Calculated properties

## AuSi2P3 (Imm2)
PBEsol results
isotropic shear modulus μ (Hill approximation): 46.01 GPa
VRH Young's modulus: 120.2 GPa
isotropic Poisson ratio (VRH): 0.306
polycrystalline longitudinal sound velocity: 5.704 km/s
transverse wave speed c_T in a polycrystalline solid: 3.014 km/s
elastic Debye temperature θ_D: 376.5 K

## Ca4BaTe5 (I4/mmm)
PET-OMAD-S (machine-learned potential) results
isotropic shear modulus μ (Hill approximation): 22.33 GPa
VRH Young's modulus: 55.78 GPa
C11: 65.32 GPa
C12: 34.44 GPa
C13: 11.46 GPa
C33: 88.01 GPa

## hexagonal BaAgSn intermetallic (P-6m2)
SevenNet-0 (machine-learned potential) results
remark: doubtful: it relaxed to a cell whose proportions differ from the given one's by over 8%
isotropic shear modulus μ (Hill approximation): 14.20 GPa
VRH Young's modulus: 37.31 GPa
C11: 66.39 GPa
C12: 34.94 GPa
C13: 21.29 GPa
C33: 35.53 GPa

## rhombohedral Ca2Rh3Al intermetallic (R-3m)
PET-OMat-S (machine-learned potential) results
isotropic shear modulus μ (Hill approximation): 43.48 GPa
VRH Young's modulus: 114.5 GPa
C11: 176.9 GPa
C12: 72.17 GPa
C13: 64.25 GPa
C33: 182.4 GPa

## orthorhombic zinc gallium tin nitride (ZnGa2SnN4) (Pmm2)
PET-OMat-S (machine-learned potential) results
isotropic shear modulus μ (Hill approximation): 81.70 GPa
VRH Young's modulus: 205.4 GPa
isotropic Poisson ratio (VRH): 0.257
polycrystalline longitudinal sound velocity: 6.393 km/s
transverse wave speed c_T in a polycrystalline solid: 3.654 km/s
elastic Debye temperature θ_D: 515.8 K

## hexagonal Sc3PtGa2Al3 intermetallic (P-62m)
PET-OMat-S (machine-learned potential) results
isotropic shear modulus μ (Hill approximation): 69.26 GPa
VRH Young's modulus: 167.9 GPa
C11: 175.9 GPa
C12: 47.17 GPa
C13: 65.40 GPa
C33: 168.6 GPa

## Sr6SnSiNF (F-43m)
SG4 results
isotropic shear modulus μ (Hill approximation): 33.81 GPa
VRH Young's modulus: 79.79 GPa
C11: 87.36 GPa
C12: 18.62 GPa
C44: 33.45 GPa
isotropic Poisson ratio (VRH): 0.180

## La2GeSi (Pmc21)
MACE-MPA-0 (machine-learned potential) results
isotropic shear modulus μ (Hill approximation): 37.59 GPa
VRH Young's modulus: 93.07 GPa
isotropic Poisson ratio (VRH): 0.238
polycrystalline longitudinal sound velocity: 4.250 km/s
transverse wave speed c_T in a polycrystalline solid: 2.493 km/s
elastic Debye temperature θ_D: 277.8 K

## Nb2NiSi2 (Immm)
SevenNet-0 (machine-learned potential) results
isotropic shear modulus μ (Hill approximation): 61.39 GPa
VRH Young's modulus: 166.7 GPa
isotropic Poisson ratio (VRH): 0.358
polycrystalline longitudinal sound velocity: 6.340 km/s
transverse wave speed c_T in a polycrystalline solid: 2.983 km/s
elastic Debye temperature θ_D: 410.1 K

## monoclinic CoCaS2O8 (C2/m)
HISS results
isotropic shear modulus μ (Hill approximation): 33.54 GPa
VRH Young's modulus: 85.80 GPa
maximum atom-resolved spin moment: 2.730 μ_B
isotropic Poisson ratio (VRH): 0.279
polycrystalline longitudinal sound velocity: 5.811 km/s
transverse wave speed c_T in a polycrystalline solid: 3.217 km/s

## YCu (Pm-3m)
PET-OMAD-S (machine-learned potential) results
isotropic shear modulus μ (Hill approximation): 33.67 GPa
VRH Young's modulus: 87.45 GPa
C11: 111.9 GPa
C12: 52.62 GPa
C44: 36.68 GPa
highest Γ-point phonon frequency of the simulation cell: 162.3 cm-1
experiment: C11 113.4 GPa (300 K, experiment quoted from Morris et al. 2004), C12 48.4 GPa (300 K, experiment quoted from Morris et al. 2004), C44 31.9 GPa

## tetragonal AgInSn2 intermetallic (P4/mmm)
PET-MAD-S 1.6 (machine-learned potential) results
isotropic shear modulus μ (Hill approximation): 8.29 GPa
VRH Young's modulus: 23.49 GPa
C11: 69.02 GPa
C12: 41.01 GPa
C13: 42.84 GPa
C33: 46.33 GPa

## monoclinic Cd6Te3S2Se (Cm)
Stillinger-Weber (force field) results
isotropic shear modulus μ (Hill approximation): 26.41 GPa
VRH Young's modulus: 67.20 GPa
highest Γ-point phonon frequency of the simulation cell: 347.4 cm-1
energy relative to the composition-weighted average of Cd6S5Se and Cd6Te5Se in their P31m forms: 18.89 meV per atom
isotropic Poisson ratio (VRH): 0.272
polycrystalline longitudinal sound velocity: 3.878 km/s

## tetragonal Hf4VMo3Ga4 intermetallic (I-42m)
PET-OMat-S (machine-learned potential) results
isotropic shear modulus μ (Hill approximation): 42.19 GPa
VRH Young's modulus: 115.8 GPa
highest Γ-point phonon frequency of the simulation cell: 259.3 cm-1
energy relative to the composition-weighted average of HfVGa and HfMoGa in their P4/nmm forms: -15.55 meV per atom
isotropic Poisson ratio (VRH): 0.373
polycrystalline longitudinal sound velocity: 4.438 km/s

## SnZrI4Cl2 (P-1)
CAM-B3LYP results
isotropic shear modulus μ (Hill approximation): 7.59 GPa
VRH Young's modulus: 18.36 GPa
highest Γ-point phonon frequency of the simulation cell: 270.9 cm-1
energy relative to the composition-weighted average of SnZrCl6 and SnZrI6 in their R-3 forms: 13.75 meV per atom
isotropic Poisson ratio (VRH): 0.210
polycrystalline longitudinal sound velocity: 2.261 km/s

## rhombohedral barium strontium fluoride (BaSrF2) (R-3m)
PET-MAD-S 1.6 (machine-learned potential) results
isotropic shear modulus μ (Hill approximation): 19.63 GPa
VRH Young's modulus: 49.74 GPa
C11: 62.24 GPa
C12: 20.38 GPa
C13: 20.64 GPa
C33: 73.06 GPa

## tetragonal zirconium platinum gallium arsenide (Zr2Pt2GaAs) (I-42d)
PET-OMat-S (machine-learned potential) results
isotropic shear modulus μ (Hill approximation): 56.79 GPa
VRH Young's modulus: 150.0 GPa
C11: 200.4 GPa
C12: 111.7 GPa
C13: 109.1 GPa
C33: 195.6 GPa

## rhombohedral gallium carbide (Ga4C3) (R-3m)
MACE-MPA-0 (machine-learned potential) results
isotropic shear modulus μ (Hill approximation): 61.92 GPa
VRH Young's modulus: 162.6 GPa
C11: 255.5 GPa
C12: 127.2 GPa
C13: 89.89 GPa
C33: 197.9 GPa

## cubic HfCa6Se2S6 (Fm-3m)
MACE-MPA-0 (machine-learned potential) results
isotropic shear modulus μ (Hill approximation): 31.64 GPa
VRH Young's modulus: 78.22 GPa
C11: 103.6 GPa
C12: 22.29 GPa
C44: 26.75 GPa
highest Γ-point phonon frequency of the simulation cell: 286.7 cm-1

## orthorhombic Ba2SrAu intermetallic (Amm2)
MACE-MPA-0 (machine-learned potential) results
isotropic shear modulus μ (Hill approximation): 7.23 GPa
VRH Young's modulus: 18.71 GPa
isotropic Poisson ratio (VRH): 0.294
polycrystalline longitudinal sound velocity: 2.262 km/s
transverse wave speed c_T in a polycrystalline solid: 1.222 km/s
elastic Debye temperature θ_D: 111.8 K

## monoclinic Li2GeS3 (Cc)
MACE-MPA-0 (machine-learned potential) results
isotropic shear modulus μ (Hill approximation): 15.28 GPa
VRH Young's modulus: 39.46 GPa
isotropic Poisson ratio (VRH): 0.292
polycrystalline longitudinal sound velocity: 4.620 km/s
transverse wave speed c_T in a polycrystalline solid: 2.506 km/s
elastic Debye temperature θ_D: 302.8 K

## rhombohedral Ti3Mo3AgAl intermetallic (R3)
PET-MAD-S 1.6 (machine-learned potential) results
isotropic shear modulus μ (Hill approximation): 70.96 GPa
VRH Young's modulus: 184.8 GPa
C11: 255.0 GPa
C12: 113.1 GPa
C13: 108.6 GPa
C33: 234.8 GPa

## orthorhombic indium selenide (InSe) (Pnnm)
PBEsol results
remark: doubtful: it relaxed to a cell whose proportions differ from the given one's by over 8%
isotropic shear modulus μ (Hill approximation): 19.64 GPa
VRH Young's modulus: 49.34 GPa
highest Γ-point phonon frequency of the simulation cell: 223.9 cm-1
isotropic Poisson ratio (VRH): 0.256
polycrystalline longitudinal sound velocity: 3.074 km/s
transverse wave speed c_T in a polycrystalline solid: 1.759 km/s

## rhombohedral strontium gold nitride (Sr2AuN) (R-3m)
PET-OMat-S (machine-learned potential) results
isotropic shear modulus μ (Hill approximation): 21.25 GPa
VRH Young's modulus: 54.39 GPa
C11: 69.08 GPa
C12: 25.20 GPa
C13: 28.06 GPa
C33: 69.92 GPa

## chalcopyrite GaAgS2 (I-42d)
PET-OMAD-S (machine-learned potential) results
isotropic shear modulus μ (Hill approximation): 20.23 GPa
VRH Young's modulus: 55.24 GPa
C11: 88.95 GPa
C12: 64.01 GPa
C13: 58.10 GPa
C33: 80.43 GPa
experiment: shear modulus 19 GPa, Young's modulus 52 GPa, C11 87.9 GPa (tetragonal, single crystal, 298 K), C12 58.4 GPa (tetragonal, single crystal, 298 K), C13 59.2 GPa (tetragonal, single crystal, 298 K), C33 75.8 GPa (tetragonal, single crystal, 298 K)

## monoclinic rubidium yttrium bismuth telluride (Rb2YBiTe4) (P2/m)
PET-OMat-S (machine-learned potential) results
isotropic shear modulus μ (Hill approximation): 15.31 GPa
VRH Young's modulus: 38.28 GPa
isotropic Poisson ratio (VRH): 0.250
polycrystalline longitudinal sound velocity: 2.972 km/s
transverse wave speed c_T in a polycrystalline solid: 1.716 km/s
elastic Debye temperature θ_D: 167.1 K

## Bi2InSbSe6 (Pm)
PET-OMat-S (machine-learned potential) results
isotropic shear modulus μ (Hill approximation): 9.81 GPa
VRH Young's modulus: 25.44 GPa
highest Γ-point phonon frequency of the simulation cell: 189.7 cm-1
energy relative to the composition-weighted average of BiSbSe3 and BiInSe3 in their P21/m forms: 10.88 meV per atom
isotropic Poisson ratio (VRH): 0.297
polycrystalline longitudinal sound velocity: 2.349 km/s

## tetragonal GaAlNaLiS4 (I-4)
PBE0 results
isotropic shear modulus μ (Hill approximation): 18.01 GPa
VRH Young's modulus: 47.58 GPa
C11: 73.21 GPa
C12: 29.22 GPa
C13: 38.61 GPa
C33: 46.61 GPa

## cubic Ta2MoPd intermetallic (Fm-3m)
PET-OMat-S (machine-learned potential) results
isotropic shear modulus μ (Hill approximation): 50.90 GPa
VRH Young's modulus: 141.1 GPa
C11: 239.9 GPa
C12: 189.9 GPa
C44: 81.59 GPa
isotropic Poisson ratio (VRH): 0.386

## LaYV2O8 (I-4m2)
PET-OMAD-S (machine-learned potential) results
isotropic shear modulus μ (Hill approximation): 43.46 GPa
VRH Young's modulus: 115.7 GPa
highest Γ-point phonon frequency of the simulation cell: 874.2 cm-1
energy relative to the composition-weighted average of LaVO4 and YVO4 in their I41/amd forms: 18.83 meV per atom
isotropic Poisson ratio (VRH): 0.331
polycrystalline longitudinal sound velocity: 6.209 km/s

## cubic calcium lanthanum oxide (CaLa2O4) (Fd-3m)
SevenNet-l3i5+D3(BJ) (machine-learned potential) results
isotropic shear modulus μ (Hill approximation): 36.62 GPa
VRH Young's modulus: 97.30 GPa
C11: 137.0 GPa
C12: 73.25 GPa
C44: 40.17 GPa
isotropic Poisson ratio (VRH): 0.328

## orthorhombic titanium nickel boride (TiNiB) (Cmcm)
PET-OMat-S (machine-learned potential) results
isotropic shear modulus μ (Hill approximation): 120.7 GPa
VRH Young's modulus: 300.1 GPa
isotropic Poisson ratio (VRH): 0.243
polycrystalline longitudinal sound velocity: 7.604 km/s
transverse wave speed c_T in a polycrystalline solid: 4.428 km/s
elastic Debye temperature θ_D: 666.7 K